Computed values

Within r2SCAN meta-GGA, the (10-12) surface of Ta2Ga2C [P63/mmc] is found to have a surface energy γ of 1.97 J/m2.

The (130) surface of NaZr5N7 [Cmcm] was studied in r2SCAN meta-GGA, where its VBM depth below vacuum equals 3.93 eV.

Within HSE06 hybrid DFT, tetragonal V2O5 [P42/mbc] is found to have a total magnetic moment per atom of 0.00 μ_B/atom.

Interstitial H in LiInOF2 [Pnma] was studied in the study of a defect in DD-RSH-CAM (on r²SCAN+rVV10's structures), where its interstitial H donor level below the CBM (DD-RSH-CAM) equals 1.38 eV, its EA − E_VBM of the defect (DD-RSH-CAM) equals 5.88 eV and its deepest defect level from the nearest band edge (DD-RSH-CAM) equals 1.38 eV.

Within r2SCAN meta-GGA, cubic Cu7Mn [Fm-3m] is found to have a maximum local magnetic moment of 3.89 μ_B, a saturation magnetization of 0.00 T, a Fermi-level spin polarization magnitude of 0.00 % and a magnetic energy difference ΔE = E_other − EFM (lowest-energy other order) of -39 meV per magnetic atom.

orthorhombic AgCsBr2 [Cmcm] was studied in HSE06 hybrid DFT, where its calculated VBM–CBM gap equals 3.32 eV.

monoclinic ReMo2Ca2TlO12 [C2/c] was studied in r2SCAN meta-GGA, where its heat of formation equals -2.37 eV per atom.

Within r²SCAN+rVV10, monoclinic Ga3InS5 [C2] is found to have an atomic volume of 22.8 Å3/atom.

Within r2SCAN meta-GGA, the (110) L21 SnZrCo2 surface (remark: on (110), with the saddle 0.42 eV below the gas) is found to have a r2SCAN activation energy for NH3 dissociation from the gas phase of 0.00 eV.

Within r2SCAN meta-GGA, tetragonal Rh2Sr3 [P4/mbm] is found to have a shear modulus μ of 18 GPa and a Young's modulus E of 46 GPa.

Ag2SiTe2Se [Cmc21] was studied in r²SCAN+rVV10, where its total magnetic moment per atom equals 0.00 μ_B/atom.

trigonal Cu3CsO2 [P-3m1] was studied in r2SCAN meta-GGA, where its shear modulus μ equals 10 GPa and its Young's modulus E equals 26 GPa.

Within r²SCANh, CuAu-ordered InAgSe2 is found to have a calculated VBM–CBM gap of 0.74 eV. Experimentally, InAgSe2 (I-42d) has a band gap of 1.22 eV (single crystal, 295 K, optical absorption edge).

Within r²SCAN+rVV10, trigonal BeCO3 [P3121] is found to have an atomic volume of 8.6 Å3/atom.

Within r2SCAN meta-GGA, rhombohedral Hf9Pb4N6 [R-3m] is found to have a calculated VBM–CBM gap of 0.00 eV.

orthorhombic RhRu3SrCsAs4 [Pmm2] was studied in r2SCAN meta-GGA, where its shear modulus μ equals 30 GPa and its Young's modulus E equals 77 GPa.